DFT results

formula  space group  case  theory  remark  result  measured
PbMgSSe  P4/mmm  -  SevenNet-l3i5 (machine-learned potential)  -  modulus of rigidity (Hill average) 29.71 GPa; Hill-averaged Young's modulus 76.12 GPa; single-crystal elastic constant C11 94.88 GPa; single-crystal elastic constant C12 54.34 GPa; single-crystal elastic constant C13 24.43 GPa; single-crystal elastic constant C33 125.2 GPa  -
TiCrC2  Fd-3m  -  r2SCAN  -  N(E) within ~0.4 eV of EF 0.414 states/eV per atom; spin polarisation in the vicinity of the Fermi level 58.43 %; largest local magnetic moment (spin contribution) 1.823 μB  -
hexagonal WC  P-6m2  at 12 GPa  PBEsol  -  out-of-plane (c-axis) ρλ product 25.79 10⁻¹⁶ Ω m²  -
TiAl2  Cmmm  +2.4% uniaxial strain along [100]  optB88-vdW  -  volume per atom 16.2 Å3/atom  unstrained TiAl2 (Cmmm): volume 16.09 Å³/atom (diffraction)
WMoSTe3  P3m1  -  rev-vdW-DF2  doubtful: the gap is so narrow that the bands may be inverted  electron effective mass 0.81 mₑ  -
Pb2CGe  P3m1  -  PET-OMat-S (machine-learned potential)  -  heat of formation 0.98 eV/atom  -
Re2SSe2Te  P3m1  -  PBEsol  -  N(E) within ~0.2 eV of EF 0.721 states/eV per atom  -
Cs2KInI6  Fm-3m  -1.2% biaxial strain in the (001) plane  MACE-MPA-0 (machine-learned potential)  -  E_strained − E_unstrained 1.136 meV atom⁻¹; direction-averaged in-plane stress σip (positive for tension) -0.311 GPa  -